DFT results

When Ag2AlBaS4 [I222, orthorhombic] is calculated with vdW-DF-C09, the formation energy from the elements is -1.14 eV per atom.
When ordered Mg0.5Cd0.5Te [Cm, monoclinic] is calculated with r2SCAN, the formation energy from the elements is -0.81 eV per atom.
We ran PBEsol on Al3Fe5 [Im-3m, cubic] and found that its cell volume per atom is 11.2 Å³/atom.
We ran PBEsol on CSi2Ge3 [Imm2] (remark: without LO-TO splitting) and found that its highest-frequency Γ mode without LO–TO splitting is 644 cm-1.
We ran r2SCAN+SOC on ordered KAuSe0.5S0.5 [Pmc2_1, orthorhombic] and found that its formation energy referenced to the Pnma phases of KAuS and KAuSe is 2.190 meV atom⁻¹.
We ran rev-vdW-DF2 on NiPt [R-3m, rhombohedral] (under biaxial strain of +0.75% in the (10-10) plane) and found that its DOS within ~0.2 eV of EF is 1.528 states/eV per atom, its average vF is 3.208 10⁵ m/s, its spin polarization around the Fermi energy is -64.45 % and its largest local magnetic moment (spin contribution) is 0.753 Bohr magnetons. Measurements on unstrained Ni0.5Pt0.5 (alloy, Fm-3m) find an ordered moment of 0.28 μB (for Ni, magnetic diffuse neutron scattering).
When CsRbS [P6_3/mmc, hexagonal] is calculated with TASK (remark: doubtful), the harmonic average of the effective mass of holes over crystal directions is 1.241 m_0.
When Ti2IrSi5 [C222] is calculated with rSCAN, the DOS within ~0.2 eV of EF is 0.450 states/eV per atom.
When MnCo2Pd [P4mm] (at 9 GPa) is calculated with r2SCAN, the dilatation ΔV/V is -4.968 %.
When MoPt2-type Pt2V [Immm, orthorhombic] (under biaxial strain of +2% in the (001) plane) is calculated with PBEsol, the frequency of the lowest Γ-point optical mode (negative values denote imaginary frequencies) is 103.1 cm-1.
When W3Ta4Mo5 [Imm2] is calculated with r2SCAN, the theoretical density is 14.85 g/cm^3, the average nearest-neighbor distance is 2.757 Å, the cell length a is 4.522 Å, the lattice constant b is 13.57 Å, the lattice parameter c is 6.399 Å and the average distance between Mo and its 8 nearest neighbours is 2.767 Å.
When OZn [F-43m, cubic] is calculated with PBEsol, the cell volume per atom is 11.8 Å³/atom. As measured, OZn (P63mc) has a volume of 11.90 Å³/atom (293 K, diffraction).
We ran PBEsol on AgCsO3Sn2 [C2, monoclinic] and found that its electron effective mass is 0.60 m_0.
We ran r2SCAN on AlB2N3 [Imm2, orthorhombic] (remark: without LO-TO splitting) and found that its highest-frequency Γ mode without LO–TO splitting is 956 cm-1.
When InO4ScZn [R3m, rhombohedral] is calculated with PBEsol, the cell volume per atom is 12.5 Å³/atom.
When Pb3Se4Zn [P4/mmm, tetragonal] is calculated with HSE06 (remark: without LO-TO splitting), the highest-frequency Γ mode without LO–TO splitting is 193 cm-1.